Computed values

BaAuNiGa in R3m / PBEsol / volume per atom 23.0 Å³ per atom
monoclinic Ba₂LaSbO₆ in C2/m, no. 12 / PBEsol+D3 / ΔE_f -2.86 eV atom⁻¹
Mg2PbSnS4 in P2/m / r2SCAN (remark: doubtful) / effective mass of electrons 0.33 m0
tetragonal YCu₄Ga₂ in I4/mmm, no. 139, fixed YCu₄Al₂ cell / r2SCAN+SOC / electronic DOS in a window of about ±0.2 eV centered on the Fermi energy 0.328 states/eV per atom
cubic inverse perovskite Ca₃GeO, uniaxial strain ε = +0.75% along [001] / HSE06 / calculated direct band gap 0.467 eV / strain energy per atom 0.457 meV atom⁻¹ / uniaxial stress σ (positive in tension) 0.922 GPa [measured: unstrained Ca3GeO (Imma): band gap 0.8 eV (powder, diffuse reflectance)]
triclinic CsSnTeS₂ in P1, no. 1 / PBEsol / volume per atom 35.4 Å³ per atom
Cu2HgSiSe4 in I-42m / PET-OMAD-S (machine-learned potential) / isotropic shear modulus μ (Hill approximation) 22.94 GPa / aggregate Young's modulus Y (VRH) 61.76 GPa / elastic stiffness coefficient c11 87.84 GPa / elastic stiffness coefficient c12 59.80 GPa / elastic stiffness coefficient c13 57.78 GPa / elastic stiffness coefficient c33 77.59 GPa
trigonal CaMg₂AsP in P3m1, no. 156, 1/1 SL / r2SCAN / mean κ_lat (T = 300 K) 6.248 W/mK / lattice thermal conductivity κ_⊥ (normal to c) at 300 K 6.881 W/mK / lattice thermal conductivity parallel to c (300 K) 4.982 W/mK / mean κ_lat of the monoisotopic crystal at T = 300 K 6.361 W/mK
trigonal CaAl₂Si₂O₈ in P3̄, no. 147 / r2SCAN+D3(BJ)-ATM / static dielectric constant κ 6.1 [measured: CaAl2Si2O8 (anorthite, P-1): static permittivity 7.4 (ceramic, microwave frequency)]
LaCu2Sn3 in P6/mmm / r2SCAN (remark: without LO-TO splitting) / maximum zone-center phonon frequency (no LO-TO splitting) 191 1/cm
hP12-WB₂ in P6₃/mmc, no. 194 / SevenNet-l3i5 (machine-learned potential) / volume per atom 9.3 Å³ per atom [measured: volume 8.91 Å³/atom (diffraction)]
cubic RbBaHgAs in F4̄3m, no. 216 / r2SCAN / hole conductivity effective mass (directional harmonic mean) 0.410 m0
tetragonal BaRu₂GeP in I4mm, no. 107 / PBEsol / ΔE_f -0.73 eV atom⁻¹
monoclinic LiCu₂VSe₃S in Cm, no. 8 / r2SCAN (remark: doubtful) / effective mass of electrons 2.74 m0
NiAl4Si in P4/mmm, on the lattice of PtAl4Si / r2SCAN+rVV10 / electronic DOS in a window of about ±0.2 eV centered on the Fermi energy 0.281 states/eV per atom
Pb3CdSSe3 in Imm2 / r2SCAN+rVV10 / lowest zone-centre optic mode frequency (negative when imaginary) 27.16 1/cm